PbTe [P63/mmc], +0.8% uniaxial strain along [11-20] | LDA | volume 33.2 Å³/atom; vs experiment: unstrained PbTe (Fm-3m): volume = 33.60 Å³/atom (diffraction)
Hf2PtS6 [P-3m1] | LDA | computed smallest direct gap 1.268 eV
delafossite CuScO2 [R-3m], (11-20) plane strained biaxially by +0.5% | PBEsol | lowest optical phonon at the zone centre (negative if imaginary) 134.6 cm⁻¹
Lu3Ca [P-6m2] | r2SCAN | density of states within about 0.2 eV of the Fermi level 1.428 states/eV per atom | mean Fermi velocity 1.462 10⁵ m/s | Drude plasma energy (mean over directions) 1.756 eV | Drude plasma energy (along c) 1.283 eV | resistivity times mean free path, ρλ (mean over directions) 34.59 10⁻¹⁶ Ω m² | resistivity times mean free path, ρλ (in the basal plane) 30.39 10⁻¹⁶ Ω m²
ZnVZr [P4/nmm], pressurized to 2.5 GPa | r2SCAN | volume 16.4 Å³/atom
Hg3S2Te [P3m1] | PBEsol+D3(BJ) | energy of formation -0.19 eV/atom
ZrTaS3Te [P3m1] | rVV10 | lowest optical phonon at the zone centre (negative if imaginary) 23.56 cm⁻¹
Hg2CdBeTe4 [P-42m] | PBEsol | volume 30.8 Å³/atom